PET-OMat-S+D3(BJ) (machine-learned potential) run on Sn2SiS2Se4 (P3m1), at 3 GPa finished: volume = 21 Å³/atom
r2SCAN+D4 run on CdSrCs2Cl6 (Fm-3m), -1.6% (110) biaxial strain finished: volume = 32 Å³/atom
PET-OMat-S (machine-learned potential) run on ordered Hf0.75Zr0.25S2 (P2/m) finished: volume = 22 Å³/atom
LDA run on MgCd2S2Se (Imm2) finished: volume = 24 Å³/atom
PBEsol run on AgInI4 (I-4), at 3 GPa finished: volume = 33 Å³/atom
r2SCAN+SOC run on Li3NbO4 (lithium orthoniobate) (I4/mmm), at 1.5 GPa finished: volume = 9 Å³/atom [measured: Li3NbO4 (C2/m) at ambient pressure: volume = 9.48 Å³/atom (300 K, diffraction)]
PET-MAD-S 1.6 (machine-learned potential) run on Be4CdZn3Te8 (P3m1) finished: volume = 26 Å³/atom
PET-OMat-S (machine-learned potential) run on RhRu (P-6m2) finished: volume = 14 Å³/atom
PBEsol run on ordered Rb2S0.5Se0.5 (P4/mmm), -0.5% (001) biaxial strain finished: volume = 40 Å³/atom
r2SCAN-L run on InZnTiZr (P4mm) finished: volume = 19 Å³/atom
PBEsol run on Ga5N3P2 (R3m) finished: volume = 15 Å³/atom
r2SCAN run on AlGaSc2N4 (P3m1) finished: volume = 13 Å³/atom
vdW-DF-C09 run on CaN2 (calcium diazenide) (I4/mmm) finished: volume = 12 Å³/atom
HSE06 run on YCl (yttrium monochloride) (R-3m) finished: volume = 31 Å³/atom
MS-PBEl run on SnAg2Ba (R-3m) finished: volume = 29 Å³/atom
PET-OMat-S (machine-learned potential) run on RhIr2Fe (I-4m2), at 2 GPa finished: volume = 13 Å³/atom
LDA run on ScTaO4 (I-4m2), -1.5% uniaxial strain along [001] finished: volume = 13 Å³/atom
HSE06 run on ordered ZnS0.75Te0.25 (R3m) finished: volume = 22 Å³/atom
r2SCAN run on ZnMoO4 (zinc molybdate) (P2/c), +1.5% uniaxial strain parallel to [001] finished: volume = 11 Å³/atom [measured: unstrained ZnMoO4 (P-1): volume = 14.27 Å³/atom (diffraction)]
PBEsol run on NiTaP (P-6m2) finished: volume = 13 Å³/atom
HSE06 run on Al2SrTe4 (I422) finished: volume = 33 Å³/atom
r2SCAN run on HfMoSn2S8 (C2/m), +1.5% biaxial strain in the (010) plane finished: volume = 24 Å³/atom
PET-OMat-S (machine-learned potential) run on Al3PtTi2 (R-3m) finished: volume = 16 Å³/atom
SevenNet-l3i5 (machine-learned potential) run on RuYPO (P4/nmm) finished: volume = 16 Å³/atom